Simulation summary

IrSb [P6₃mc, hexagonal]
functional: PET-MAD-S 1.6 (machine-learned potential)
mean atomic volume: 25.2 Å^3/atom

Co₆TiSi₄ [P-6m2, hexagonal], pressurized to 8 GPa
functional: CHGNet 0.3.0 (machine-learned potential)
mean atomic volume: 11.3 Å^3/atom

RuCo₃Ge₃Si [R3, rhombohedral]
functional: PET-OMat-S (machine-learned potential)
mean atomic volume: 12.7 Å^3/atom

CsNaBr₂ [P4/nmm, tetragonal], -1.5% equibiaxial strain in (001)
functional: GGA-PBEsol
mean atomic volume: 36.6 Å^3/atom

MnBiO [R-3m, rhombohedral]
functional: SevenNet-0 (machine-learned potential)
mean atomic volume: 20.3 Å^3/atom

NiCu₄Al₂ [R-3m, rhombohedral]
functional: EAM (force field)
remark: doubtful: it relaxed to a cell whose proportions differ from the given one's by over 8%
mean atomic volume: 13.1 Å^3/atom

Sc2Te3 [Fddd]
functional: r²SCAN
mean atomic volume: 30.4 Å^3/atom
measured: volume = 29.41 Å³/atom (298 K, diffraction)

FePt₄Zn [P4/mmm, tetragonal]
functional: GGA-PBEsol
mean atomic volume: 14.1 Å^3/atom